Q: What does PBEsol give for rhombohedral In3Ga2P5 (space group R3m, #160) (+0.75% uniaxial strain along [11-20])?
A: The cell length a is 4.030 Å, the cell parameter along the c axis is 49.51 Å, the ρ is 4.546 g/cc, the ⟨dNN⟩ is 2.439 Å, the smallest first-neighbour distance of phosphorus is 2.351 Å and the longest P bond length in the first coordination shell is 2.546 Å.

Q: What does MEAM (force field) give for trigonal MnCoNi (space group P3m1, #156)?
A: The volume per atom is 11 Å3/atom.

Task: estimate the r²SCAN result for tetragonal Ba2HfRuO6 (space group P4/mmm, #123) (-0.8% biaxial strain in the (001) plane) (remark: not the ground state).
Answer: magnetic moment 0.2 μ_B/atom

Task: estimate the GLLB-SC result for monoclinic Ga3AlPAs3 (space group Cm, #8) (+1.6% biaxial strain in the (010) plane).
Answer: electron effective mass m* 0.09 m_e

Q: What does PBEsol give for monoclinic WMo2Pt6 (space group C2/m, #12) (-2.4% uniaxial strain along [001])?
A: The cell length a is 9.174 Å, the lattice parameter b is 2.772 Å, the cell parameter along the c axis is 11.14 Å, the ρ is 19.37 g/cc, the ⟨dNN⟩ is 2.692 Å and the smallest first-neighbour distance of platinum is 2.683 Å.

Task: estimate the SevenNet-0 (machine-learned potential) result for half-Heusler titanium cobalt antimonide.
Answer: speed of sound (longitudinal, polycrystalline) 4.606 km/s, isotropic aggregate VS 2.123 km/s and θD^el 276.3 K
In the lab, it shows a longitudinal speed of sound of 5.691 km/s (half-Heusler, ceramic), a transverse speed of sound of 3.23 km/s (half-Heusler, ceramic) and a Debye temperature of 417 K (half-Heusler, from elastic constants, sound velocity measurement).

Task: estimate the AM05+SOC result for rocksalt neodymium monosulfide.
Answer: density of electronic states g(E) within roughly 0.2 eV on either side of the Fermi level 4.736 states/eV per atom, mean Fermi velocity ⟨vF⟩ 0.558 10⁵ m/s and maximum atom-resolved spin moment 3.334 μB

Q: What does optB88-vdW give for InAlN2 (space group R-3m) (+1% biaxial strain in the (0001) plane)?
A: The volume per atom is 11 Å3/atom.

Q: What does PBE+D3(BJ) give for trigonal Mo2SSe2Te (space group P3m1, #156) (remark: without LO-TO splitting)?
A: The highest Γ-point phonon frequency is 417 1/cm.

Q: What does PBEsol give for a sheet of GeSc2Te4?
A: The work function φ is 4.9 eV.

Task: estimate the PBE result for orthorhombic GeSi5 (space group Imm2, #44).
Answer: volume per atom 21 Å3/atom

Task: estimate the PBEsol result for monoclinic InGaAlAs3 (space group Cm, #8) (Cm order with 57% unlike pairs).
Answer: orientationally averaged effective hole mass (harmonic average) 0.105 m_e

Q: What does PET-OMat-S (machine-learned potential) give for tetragonal niobium phosphide (space group I41md, #109)?
A: The volume per atom is 16 Å3/atom.

Q: What does BLYP give for tetragonal CoCuAl2 (space group P4/mmm, #123) (remark: doubtful: it includes the strain energy of another functional's geometry)?
A: The formation enthalpy is -0.4 eV per atom.

Q: What does PBE give for cubic MnGa4 (space group Im-3m, #229) (+2.4% biaxial strain in the (001) plane, other dimensions held)?
A: The theoretical E_gap is 0.0 eV.
As measured, unstrained MnGa4 (Im-3m) has a band gap of 0 eV (a metal, no gap).

Q: What does PBE give for trigonal LaBiGa2O6 (space group P-3m1, #164) (remark: doubtful: it includes the strain energy of another functional's geometry)?
A: The formation enthalpy is -2.0 eV per atom.

Q: What does PET-OMat-S (machine-learned potential) give for Pt2AuAg (space group C2/m)?
A: The volume per atom is 17 Å3/atom.

Task: estimate the LAK result for C11b Cr2Al (space group I4/mmm) (remark: doubtful: it includes the strain energy of another functional's geometry).
Answer: formation enthalpy 0.2 eV per atom
In the lab, it shows a formation enthalpy of -32.7 kJ/mol (C11).

Task: estimate the rev-vdW-DF2 result for Pb2Ge2SSe7 (space group Cm).
Answer: formation enthalpy -0.2 eV per atom

Task: estimate the TPSS result for zincblende aluminum phosphide (+2.4% biaxial strain in the (110) plane).
Answer: theoretical Eg (direct) 2.957 eV
Experiment gives unstrained AlP (zincblende, F-43m) a smallest direct gap of 3.62 eV (300 K, excitonic gap, photoluminescence).

Task: estimate the PBEsol result for orthorhombic Nb2WRuO8 (space group Pmmm, #47).
Answer: ρ 7.412 g/cc, ⟨dNN⟩ 1.983 Å, cell length a 2.853 Å, lattice parameter b 6.835 Å, cell parameter along the c axis 6.877 Å and mean bond length between the Ru site and its 6 nearest neighbours 2.052 Å

Task: estimate the LDA result for Sc2YAlO6 (space group P-6m2) (at 16 GPa) (remark: doubtful).
Answer: cell parameter along the c axis 11.23 Å

Q: What does CHGNet 0.3.0 (machine-learned potential) give for rhombohedral Sc3In2N5 (space group R-3m, #166) (+1.6% biaxial strain in the (0001) plane)?
A: The strain energy Es is 4.665 meV atom⁻¹ and the mean in-plane stress (negative in compression) is 3.692 GPa.

Q: What does HSE06 give for CdZnSSe (space group P3m1) (on the lattice of HgZnSSe)?
A: The theoretical Eg (direct) is 1.665 eV.
When Cd0.5Zn0.5S0.5Se0.5 (wurtzite, P63mc) is measured, the band gap is 2.43 eV (film, 300 K, optical transmission).